DFT results

formula & symmetry & case & theory & result & experiment \\
\hline
BaNi$_{4}$O$_{7}$ & P6$_{3}$/m & - & r2SCAN+rVV10 & atomic volume 12.0 A^3/atom & - \\
columbium (Nb) & - & - & HSE06 & B$_{0}$ 184 GPa & bulk modulus = 170.7 GPa (bcc, 298 K) \\
Mn$_{2}$Rh$_{3}$P & P-3m1 & - & r2SCAN & ΔH$_{f}$ -0.46 eV atom⁻¹ & - \\
BaAgPO4 & P-42c & - & vdW-DF-C09 & calculated E$_{g}$ 2.25 eV & - \\
Ti2WPt3 & P3m1 & at 6 GPa & PBEsol & spin polarisation of the electronic states near the Fermi level -0.35 %; largest atomic spin magnetic moment 0.190 μ_B & - \\
C6H4BCl3N2Se & C2/m & at 3 GPa & r2SCAN+D3(BJ) & cell length a 14.75 angstrom; length of lattice vector b 6.611 angstrom; c lattice constant 9.658 angstrom; density 2.401 g/cm³; mean NN distance 1.341 angstrom; minimum distance from C to its nearest neighbors 1.074 angstrom & C6H4BCl3N2Se (C2/m): a = 15.302, b = 7.259, c = 10.037 Å (single crystal, single-crystal X-ray diffraction, on the paper's own axes) \\
CoI$_{3}$ & C2/m & - & r2SCAN+rVV10 & cell length a 6.650 angstrom; length of lattice vector b 11.51 angstrom; c lattice constant 6.807 angstrom; density 5.876 g/cm³; mean NN distance 2.591 angstrom; conventional unit cell angle β 107.5 degrees & - \\
In$_{4}$P$_{3}$Bi & I-42m & - & PBEsol & elastic stiffness coefficient c$_{44}$ 34.23 GPa; ν$_{H}$ 0.300; polycrystalline longitudinal sound velocity 4.017 km/s; polycrystalline transverse sound velocity 2.147 km/s; Debye temperature from elastic constants 235.0 K & - \\